First-principles data

With HSEsol, we obtain for InMgKAs2 [P2/m, monoclinic] a calculated band gap of 1.2 eV. With r2SCAN+rVV10, we obtain for CdMg2As2 [Pm, monoclinic] a calculated band gap of 0.3 eV. Calculations on Na2LiPS4 [P-42m] with HSE06 hybrid DFT yield a calculated band gap of 4.4 eV. Calculations on Li2SrAs2 [P4/mmm] with HSE06 hybrid DFT yield a calculated band gap of 0.0 eV. Calculations on β-silver mercuric iodide with HSE06 hybrid DFT yield a calculated band gap of 2.2 eV. When Ag2HgI4 (I-4) is measured, the band gap is 2.45 eV (nanostructure, diffuse reflectance). Calculations on elpasolite InNaCs2F6 with DFT (PBEsol) yield a calculated band gap of 5.5 eV. With r2SCAN+U, we obtain for Tc2CoPbO6 [R3, rhombohedral] a calculated band gap of 1.3 eV. Calculations on PtPdSi [Pnma, orthorhombic] with r2SCAN meta-GGA yield a calculated band gap of 0.0 eV. Calculations on Mg2H13B3 [C2, monoclinic] with an optimally tuned hybrid yield a calculated band gap of 9.9 eV. With PBE0, we obtain for LaZrF7 [Cmcm] a calculated band gap of 8.9 eV. Calculations on potassium vanadium trioxide [Pbcm, orthorhombic] with HSE06 hybrid DFT yield a calculated band gap of 4.7 eV. Experiment gives KVO3 (Pbcm) a band gap of 3.1 eV (powder, 295 K, diffuse reflectance). Calculations on AuLi4Cl5 [P-1, triclinic] with r2SCANh yield a calculated band gap of 3.6 eV. Calculations on BiSr2Cs2As [P4mm, tetragonal] with HSE06 hybrid DFT yield a calculated band gap of 1.5 eV. Calculations on bismuth(I) bromide [C2/m, monoclinic] with HSE06 hybrid DFT yield a calculated band gap of 0.8 eV. Calculations on ZrRhP [F-43m] with HSE06 hybrid DFT yield a calculated band gap of 1.9 eV. With r2SCANh, we obtain for TiMg2C2 [P-3m1, trigonal] a calculated band gap of 0.0 eV. Calculations on TcCl2F2 [P-421m] with HSE06 hybrid DFT yield a calculated band gap of 2.8 eV. With HSE06 hybrid DFT, we obtain for KLuS2O8 [P-3m1, trigonal] a calculated band gap of 7.3 eV. Calculations on BaBe2B2O6 [Fddd, orthorhombic] with an optimally tuned hybrid with spin-orbit coupling yield a calculated band gap of 9.2 eV. With HSE06 hybrid DFT, we obtain for dicesium telluride [P-62m, hexagonal] a calculated band gap of 2.3 eV. As measured, Cs2Te (Pnma) has a band gap of 3.3 eV. Calculations on NbTlF6 [R-3, rhombohedral] with HSE06 hybrid DFT yield a calculated band gap of 5.3 eV. Calculations on potassium tellurate(IV) [P-3, trigonal] with HSE06 hybrid DFT yield a calculated band gap of 4.7 eV. With HSEsol, we obtain for GaBeBS4 [I222, orthorhombic] a calculated band gap of 3.2 eV. With r2SCAN+rVV10, we obtain for NiNa5S4 [I-42m, tetragonal] a calculated band gap of 0.7 eV.